TiLi2K2Se4 in C222 | SCAN+rVV10 | volume per atom: 26.3 A^3/atom
ordered KTa0.5Nb0.5O3 in Imm2, (010) biaxial strain, ε = +2% | HSE | calculated lowest direct bandgap: 3.748 eV
Cs2SrCaH6 in Fm-3m | LDA | calculated lowest direct bandgap: 2.649 eV
SnV in R-3m, keeping the SiSn lattice | r²SCAN | wavenumber of the lowest-lying optical phonon at the Brillouin zone centre (negative if imaginary): -104.1 cm-1
InAg4Y3S8 in C2/m | GGA-PBEsol | volume per atom: 25.6 A^3/atom
BSeF in Amm2 | PBEsol+D3(BJ) | volume per atom: 18.6 A^3/atom
ordered CsAuZn0.5Hg0.5Te2 in C222 | r²SCAN | volume per atom: 36.8 A^3/atom
kesterite SnZnAgCuS4 | r2SCAN0 | calculated bandgap: 2.18 eV; vs expt.: SnZnAgCuS4 (I-4): band gap 1.57 eV (film, reflectance)
ZnPdRhAl in F-43m | r2SCAN+rVV10 | volume per atom: 13.4 A^3/atom
AlHg2CuTe4 in Cm | MACE-MPA-0 (machine-learned potential) (remark: without LO-TO splitting) | ω_max(Γ): 269 cm-1
ordered Sn0.2Si0.8 in I-4m2 | HSE | calculated lowest direct bandgap: 0.732 eV
wurtzite CdSe in P63mc | r²SCAN | wavenumber of the lowest-lying optical phonon at the Brillouin zone centre (negative if imaginary): 33.98 cm-1
MnNb3Ta2 in R-3m | r²SCAN (remark: doubtful) | D_calc: 11.18 g/cm3
InGa3AsBi3 in Amm2 | BEEF-vdW (remark: without LO-TO splitting) | ω_max(Γ): 190 cm-1
Ti2Ni3Pd3 in C222 | LAK (remark: doubtful: it includes the strain energy of another functional's geometry) | formation energy referenced to the I4/mmm phases of TiPd3 and TiNi3: 61.33 meV atom⁻¹
V2W3C5 in Amm2 | AM05 | density of states N(E) averaged over approximately EF ± 0.2 eV: 0.614 states/eV per atom